Ge1 Zr1, (10-10)-oriented film, thickness ≈ 10 Å
functional: GGA-PBE
remark: doubtful
D(E) averaged from about 0.2 eV below to about 0.2 eV above EF: 0.295 states/eV per atom

B8 MgTe, (10-10) slab, 11.0 Å slab
functional: HSEsol
CBM depth below vacuum: 4.13 eV

Fe5 Ni1 [No. 65]
functional: MACE-MPA-0 (machine-learned potential)
minimum optical phonon frequency ω_min at the Γ point (imaginary modes negative): 141.3 cm-1

delafossite PdCoO2, (11-20) slab, 5.6 Å slab
functional: r²SCAN
calculated band gap: 0.00 eV
measured: bulk PdCoO2 (delafossite, R-3m): band gap 0 eV (metallic, no gap)

As3 Br3 Mn2 P2 [No. 157]
functional: GGA-PBE
net magnetization: 0.86 μB/atom

beta-BaZn2As2 [No. 139], neutral zinc on the arsenic site (Zn_As), supercell of 25 atoms
functional: GGA-PBEsol
D(E) averaged from about 0.4 eV below to about 0.4 eV above EF: 0.241 states/eV per atom

N2 O3 Rb2 Se3 [No. 6]
functional: SevenNet-l3i5 (machine-learned potential)
cell volume per atom: 28.3 A^3/atom

PbZnSe2 [R3m], sheet, 4 layers
functional: PBE+D3(BJ)
remark: doubtful
CBM depth below vacuum: 4.81 eV

Ga4TeSe3 [P3m1], Bi substituting for Te, 1 in 4
functional: PBE+D3(BJ)
remark: doubtful: the moment doesn't fit the electron count, so bands are partly filled on this k-mesh
total spin magnetic moment of the cell: 0.556 μB
largest local magnetic moment (spin contribution): 0.101 μB

As2 Br3 Ca6 Cl3 [No. 115], sulfur-on-chlorine substitution (S_Cl) (site 2 of 2), on 1 of 6 sublattice sites
functional: GGA-PBEsol
energy of substitution: 2.09 eV

InGa2AlSb4 [Ima2]
functional: LDA
ΔHf: -0.10 eV/atom

2H-SnS2, 2D sheet, 1L
functional: PBE+D3(BJ)
average nearest-neighbor distance: 2.581 Å
out-of-plane distance between the outermost atoms: 2.967 Å
a-axis lattice constant: 3.658 Å

Al1 Ga1 In4 N10 Sc4 [No. 6]
functional: PET-OMat-S (machine-learned potential)
Hill shear modulus: 95.00 GPa
E_Hill: 242.1 GPa
highest zone-center phonon frequency of the computed cell: 624.6 cm-1
E_mix (ref. Sc2In2AlN5 and Sc2In2GaN5, both R3m): 0.227 meV/atom

Al2 C4 Ta1 Ti5 [No. 156], zinc-on-aluminum substitution (Zn_Al) (next to 6 Al, 3 Ta and 3 Ti), with 12.5% zinc
functional: GGA-PBEsol
D(E) averaged from about 0.4 eV below to about 0.4 eV above EF: 0.337 states/eV per atom

Cu3 Sn1 [No. 194]
functional: GGA-PBE
D(E) averaged from about 0.2 eV below to about 0.2 eV above EF: 0.267 states/eV per atom

wurtzite AlSb, (11-20) slab, 6.5 Å slab
functional: rSCAN
E_vac − E_VBM: 5.35 eV
measured: AlSb (phase not stated): ionisation energy 5.22 eV (photothreshold)

alpha-quartz SiO2 [No. 152]
functional: GGA-PBE
calculated band gap: 5.61 eV
measured: band gap 9.0 eV (quartz, approximate)

In1 Sb2 Sc1 Te6, neutral indium on the antimony site (In_Sb) (site 1 of 2) in a sheet, supercell of 20 atoms
functional: HSEsol
calculated largest gap near EF: 0.767 eV
calculated highest occupied to lowest unoccupied eigenvalue gap: 0.767 eV

ordered Mg0.5Zn0.5Se [No. 160], (11-20) slab, 10.2 Å slab
functional: LDA
CBM depth below vacuum: 3.94 eV

Ag2 Ge1 O3 [No. 59], (100) slab, 9.1 Å slab
functional: GGA-PBEsol
E_vac − EF: 5.44 eV

beta-PtI2, (001) slab, 13.6 Å slab
functional: HSE06@PBE
CBM depth below vacuum: 5.16 eV

HfNbN2 [P-6m2]
functional: PET-MAD-S 1.6 (machine-learned potential)
cell volume per atom: 11.1 A^3/atom

Pd1 Pt1 Te2 [No. 164]
functional: PET-OMAD-S (machine-learned potential)
ΔHf: -0.27 eV/atom

rock-salt ScN, (001) slab, 9.0 Å slab
functional: LAK
E_vac − E_VBM: 3.79 eV